Calculations on AlIn2NAs2 in I-4m2 with PET-MAD-S 1.6 (machine-learned potential) yield a V/N of 21.8 A^3/atom.
Calculations on hcp Mg in P63/mmc with r2SCAN yield a V/N of 22.6 A^3/atom. Experiment gives Mg (P63/mmc) a volume of 23.79 Å³/atom (diffraction).
With PET-OMAD-S (machine-learned potential), we obtain for CaMgO2 in P4/mmm a V/N of 11.7 A^3/atom.
With r2SCAN, we obtain for Mo in Im-3m a V/N of 15.6 A^3/atom. As measured, it has a volume of 15.58 Å³/atom (diffraction).